First-principles data

The (20-1) surface of V3O (C2/m) was studied in r2SCAN, where its WF equals 3.61 eV.

Within r2SCAN, magnesium pyroarsenate (Mg2As2O7) (C2/c, no. 15) is found to have a cell volume per atom of 12.2 Å³/atom. In experiments on Mg2As2O7 (C2/m), the volume is 11.77 Å³/atom (diffraction).

Ge3B7As3N7 (P-3, no. 147) was studied in r2SCAN, where its mass density equals 3.53 g/cc, its energy relative to the most stable decomposition products equals 8 meV/atom and its cohesive energy (E_coh) equals 5.83 eV atom⁻¹.

Ba2Si3O8 (P21/c) was studied in r2SCAN, where its calculated direct gap Eg^dir equals 5.22 eV.

Within r2SCAN, Ca6ZrO8 (Cmc2_1, no. 36) is found to have a ΔEf of -3.28 eV atom⁻¹.

Within r2SCAN+U+rVV10, FeSi2O5(OH) (P-1) is found to have an exfoliation energy per unit area of 15.5 meV Å⁻².

Within r2SCAN, BaBeO2 (I-42d, no. 122) is found to have a modulus of elasticity in shear of 38 GPa and a modulus of elasticity of 104 GPa.

A neutral Si vacancy (V_Si) in CoNiSi2 (P2_1, no. 4) was studied in r2SCAN, where its vacancy formation energy of the most electronegative element equals 0.28 eV and its vacancy-induced change in total magnetic moment equals 0.00 Bohr magnetons.

Within r2SCANh, Ag23GaBAs7S32 (Cm, no. 8) is found to have a ΔEf of -0.20 eV atom⁻¹.

Ti2BC (C2/m, no. 12) was studied in r2SCAN, where its modulus of elasticity in shear equals 169 GPa and its modulus of elasticity equals 399 GPa.

LaSc12Zr3N16 (I4/mmm, no. 139) was studied in r2SCAN, where its cell volume per atom equals 12.0 Å³/atom.

Within r2SCAN, Ag5CuV2O8 (P1, no. 1) is found to have a net spin moment of 0.00 μB per atom.